Simulation summary

| compound | space group | case | expt. | method | remark | result |
|---|---|---|---|---|---|---|
| Y3Rh2AuIn3 | P-62m | Cd substituting for In, 5.56% Cd | - | r²SCAN | doubtful: the k-mesh, or the interpolation on it, may be too coarse | length of lattice vector a 7.598 Å; c-axis lattice parameter 3.912 Å |
| Cd3Hg3Se2Te4 | P1, triclinic | As_Te defect (4-fold site), 1/8 substitution | - | GGA-PBEsol | - | length of lattice vector a 4.331 Å; b-axis lattice constant 7.666 Å; c-axis lattice parameter 10.88 Å; doped-site bond distance d_avg, averaged over the 4 nearest neighbours 2.641 Å; volume change per atom -1.850 % |
| Ta2WMoSe8 | P3m1 | I substituting for Se (site 1 of 8), 1 in 24 | - | r2SCAN+D3(BJ) | - | length of lattice vector a 3.381 Å; c-axis lattice parameter 26.09 Å; doped-site bond distance d_avg, averaged over the 3 nearest neighbours 2.810 Å; volume change per atom 1.052 % |
| Mg6Si2N | Fm-3m, cubic | - | - | r²SCAN | - | length of lattice vector a 8.462 Å; ρ 2.368 g/cm3; avg. NN distance r_NN 2.286 Å; shortest interatomic contact 2.085 Å |
| RuPtNi2 | P4/mmm, tetragonal | Fe_Pt defect, 1/8 substitution | - | r²SCAN | - | length of lattice vector a 2.626 Å; c-axis lattice parameter 7.191 Å; doped-site bond distance d_avg, averaged over the 12 nearest neighbours 2.595 Å; volume change per atom -0.690 % |
| NpPd2Si2 | I4/mmm, tetragonal | - | - | GGA-PBEsol | not the ground state | length of lattice vector a 4.017 Å; c-axis lattice parameter 10.24 Å |
| Ni3Si | Pm-3m, cubic | Ru_Ni defect, 1/24 substitution | - | r²SCAN | - | length of lattice vector a 3.481 Å; doped-site bond distance d_avg, averaged over the 12 nearest neighbours 2.501 Å; volume change per atom 1.461 % |
| In2TeSe | P63mc, hexagonal | - | - | HSE06+D3 | - | length of lattice vector a 4.176 Å; c-axis lattice parameter 17.67 Å; ρ 5.428 g/cm3; avg. NN distance r_NN 2.739 Å; mean interlayer distance 8.836 Å |
| Ru3Ag2Cu2 | P-1 | - | - | GGA-PBEsol | - | length of lattice vector a 2.696 Å; b-axis lattice constant 4.626 Å; c-axis lattice parameter 8.178 Å; ρ 11.04 g/cm3; avg. NN distance r_NN 2.604 Å; average nearest-neighbor distance around Ru (CN = 12) 2.656 Å |
| LaAlGe2 | P-3m1, trigonal | - | - | GGA-PBEsol | - | length of lattice vector a 4.291 Å; c-axis lattice parameter 11.23 Å; ρ 5.769 g/cm3; avg. NN distance r_NN 2.688 Å; average nearest-neighbor distance around Ge (CN = 3) 2.531 Å |
| AgCNS | C2/c | - | a = 8.774, b = 7.972, c = 8.182 Å (X-ray diffraction, on the paper's own axes), density = 3.746 g/cm³ | r²SCAN | - | length of lattice vector a 8.665 Å; b-axis lattice constant 8.096 Å; c-axis lattice parameter 8.150 Å; ρ 3.865 g/cm3; avg. NN distance r_NN 1.525 Å; β (conventional cell) 94.00 degrees |
| Zr2Pd9Cu | P4/mmm, tetragonal | Hf_Zr defect, 1/4 substitution | - | r²SCAN | - | length of lattice vector a 3.972 Å; c-axis lattice parameter 11.71 Å; doped-site bond distance d_avg, averaged over the 12 nearest neighbours 2.801 Å; volume change per atom -0.223 % |
| MnCoPt6 | P4/mmm, tetragonal | Ga_Co defect, 1/4 substitution | - | r²SCAN | not the ground state | length of lattice vector a 3.892 Å; c-axis lattice parameter 7.809 Å; doped-site bond distance d_avg, averaged over the 12 nearest neighbours 2.759 Å; volume change per atom 0.392 % |
| rock-salt TaC | Fm-3m, cubic | Ga_Ta defect, 1/27 substitution | - | r²SCAN | - | length of lattice vector a 4.460 Å; doped-site bond distance d_avg, averaged over the 6 nearest neighbours 2.211 Å; volume change per atom -0.125 % |
| TiSnSe4 | P-3m1, trigonal | Al_Sn defect, 1/6 substitution | - | r2SCAN+D3(BJ) | - | length of lattice vector a 3.671 Å; c-axis lattice parameter 24.29 Å; doped-site bond distance d_avg, averaged over the 6 nearest neighbours 2.559 Å; volume change per atom -2.354 % |
| SiC2N4 | Pn-3m | - | - | HSE | - | length of lattice vector a 6.636 Å |